compound; symmetry; system; measured; method; remark; result
B2 CoFe; -; -; -; PBEsol; doubtful; "electronic density of states near the Fermi level (within about 0.4 eV) 0.669 states/eV per atom; spin polarization near the Fermi level -55.33 %"
(111)-oriented antifluorite potassium sulfide surface; -; film thickness 8.5 Å; -; r²SCAN; -; "avg. NN distance rNN 3.204 Å; slab thickness between the outermost nuclei 6.395 Å; shortest interatomic distance 3.199 Å"
Sc3Y2N5; #12; -; -; HSE06; -; "calculated largest Eg near the Fermi energy 1.015 eV; calculated energy separation between the highest filled and lowest empty states 1.015 eV"
Al3Ag; -; (100)-oriented film, slab thickness ca. 10 Å, Miller indices {111} in the underlying cubic lattice, Sn substitution at the outermost Al positions; -; r²SCAN; doubtful; electronic density of states near the Fermi level (within about 0.2 eV) 0.359 states/eV per atom
Zn5MgO6; #157; -; -; PBE; -; electron band mass 0.19 m0
LaCa3Si8; #115; Al at the Si position (site 1 of 4), x_Al = 6.25%; -; revPBE; -; electronic density of states near the Fermi level (within about 0.4 eV) 0.313 states/eV per atom
AlInAsSb; #156; Sn at the As position (next to 4 Al), x_Sn = 11.1%; -; r²SCAN; -; "cell parameter a 4.344 Å; unit-cell edge length c 21.43 Å; average distance from the dopant site to its 4 nearest neighbors 2.684 Å; relative change in volume per atom 1.030 %"
BiSbBr6; #146; Si at the Bi position, sublattice concentration 1/4; -; PET-OMat-S+D3(BJ) (machine-learned potential); -; energy of substitution 1.26 eV
(110)-oriented LaSO surface; #64; film thickness 8.1 Å; -; PBEsol+D3(BJ); doubtful: it includes the strain energy of another functional's geometry; surface energy per unit area 1.42 J m⁻²
boron subphosphide (B6P); #166; -; band gap 3.35 eV; PBEsol; -; "calculated largest Eg near the Fermi energy 2.402 eV; calculated energy separation between the highest filled and lowest empty states 2.402 eV"
Nb2TaK3O9; #38; neutral O vacancy (site 4 of 5), supercell size: 30 atoms, reference: pure elements; -; MACE-MPA-0+D3(BJ) (machine-learned potential); -; defect formation energy 4.98 eV
vanadium diantimonide (VSb2); #140; (101) face, film thickness 4.2 Å; -; PBEsol; -; "avg. NN distance rNN 2.526 Å; slab thickness between the outermost nuclei 2.844 Å; shortest interatomic distance 2.167 Å"
ZnMg3O4; #65; neutral O vacancy (next to 4 Mg and 2 Zn), supercell size: 32 atoms, reference: pure elements; -; PBE; -; defect formation energy 5.31 eV
FeRu; P4/mmm; -; -; r²SCAN; -; electronic density of states near the Fermi level (within about 0.4 eV) 1.307 states/eV per atom
(110)-oriented β′-ZnCu surface; -; film thickness 8.2 Å; -; PBE+D3; -; WF 4.63 eV
AlInPSb; #160; Ge at the Sb position, x_Ge = 25%; -; PBEsol; -; "cell parameter a 4.129 Å; unit-cell edge length c 21.17 Å; average distance from the dopant site to its 4 nearest neighbors 2.546 Å; relative change in volume per atom -3.527 %"